Formula  Space group  System  Method  Result  experiment
zincblende aluminum nitride  -  -  r2SCAN+rVV10  volume 10.4 Å³/atom  AlN (P63mc): volume 10.43 Å³/atom (diffraction)
NaLuPoTe  P3m1  3 + 3 superlattice  DFT (r2SCAN)  density 6.970 g/cm³; mean distance to the nearest neighbour 3.122 Å; lattice constant a 4.400 Å; lattice constant c 22.79 Å; mean distance from Po to its 6 nearest neighbours 3.201 Å; mean distance from Te to its 6 nearest neighbours 3.147 Å  -
spinel magnesium orthosilicate  -  -3.6% biaxial strain in the (001) plane, other dimensions held  PBE0-1/3  computed band gap 9.42 eV  unstrained Mg2SiO4 (forsterite, Pnma): band gap 8.4 eV (single crystal)
HfPtPdAu  I-4m2  -  BEEF-vdW  formation energy -0.77 eV/atom  -